First-principles data

Crystal	Symmetry	System	Functional	Remark	Result	experiment
bcc V (110) surface	-	8.4 Å film	DFT-r2SCAN	-	DOS near E$_F$ (about ±0.2 eV) 1.487 states/eV per atom	-
Ru$_3$Ga (100) surface	I4/mmm	5.6 Å film	DFT (LDA)	-	DOS near E$_F$ (about ±0.2 eV) 1.562 states/eV per atom	-
NiCuAl	P3m1	-	DFT-PBEsol	-	DOS near E$_F$ (about ±0.2 eV) 0.457 states/eV per atom	-
FeB-type TiSi	Pnma	(001) surface, 7.4 Å film	DFT-PBE	-	DOS near E$_F$ (about ±0.2 eV) 1.027 states/eV per atom	-
Fe$_3$Co (010) surface	Cmmm	4.0 Å film	DFT (LDA)	-	DOS near E$_F$ (about ±0.2 eV) 1.140 states/eV per atom; spin polarisation of the electronic states near the Fermi level -47.81 %; max. atomic spin moment m$_s$ 2.613 μB	-
HfSiTe (100) surface	P4/nmm	5.5 Å film	RPBE	doubtful	DOS near E$_F$ (about ±0.2 eV) 0.448 states/eV per atom	-
FeCoPt	Imm2	(100) surface, 3.9 Å film	DFT-PBEsol	-	DOS near E$_F$ (about ±0.2 eV) 1.254 states/eV per atom; spin polarisation of the electronic states near the Fermi level -67.36 %; max. atomic spin moment m$_s$ 2.987 μB	-
alpha-Sr2CrO4	I4/mmm	(001) surface, 12.5 Å film	DFT-r2SCAN	-	DOS near E$_F$ (about ±0.2 eV) 0.427 states/eV per atom; spin polarisation of the electronic states near the Fermi level 100 %; max. atomic spin moment m$_s$ 1.651 μB	-
NiCoAl (110) surface	F$\bar{4}$3m	3.9 Å film	DFT (LDA)	-	DOS near E$_F$ (about ±0.2 eV) 1.316 states/eV per atom; spin polarisation of the electronic states near the Fermi level -62.77 %; max. atomic spin moment m$_s$ 1.402 μB	-
HfTiVN$_3$	Imm2	-	DFT-r2SCAN	-	DOS near E$_F$ (about ±0.2 eV) 0.381 states/eV per atom; spin polarisation of the electronic states near the Fermi level 8.95 %; max. atomic spin moment m$_s$ 1.828 μB	-
CsMn$_2$P$_2$	I4/mmm	-	DFT (LDA)	-	DOS near E$_F$ (about ±0.2 eV) 0.772 states/eV per atom; spin polarisation of the electronic states near the Fermi level -67.56 %; max. atomic spin moment m$_s$ 1.719 μB	ordered moment = 2.94 μB (for Mn, at 3.5 K, by neutron diffraction, on a powder)
Ti$_2$GaAl	Pmmm	-	DFT-r2SCAN	-	DOS near E$_F$ (about ±0.2 eV) 0.736 states/eV per atom; mean Fermi velocity ⟨v$_F$⟩ 3.577 10⁵ m/s	-
CuAl$_4$ (001) surface	Immm	7.0 Å film	DFT-PBEsol	-	DOS near E$_F$ (about ±0.2 eV) 0.427 states/eV per atom	-
L10 AuCu (110) surface	P4/mmm	4.0 Å film	DFT-PBEsol	-	DOS near E$_F$ (about ±0.2 eV) 0.333 states/eV per atom	-
MoReS$_4$	Pmmn	atomically thin sheet, 1 layer	DFT-PBEsol	-	DOS near E$_F$ (about ±0.2 eV) 0.516 states/eV per atom	-
Janus PtSSe	P3m1	atomically thin sheet, 3 layers	WC	doubtful	DOS near E$_F$ (about ±0.2 eV) 0.142 states/eV per atom	-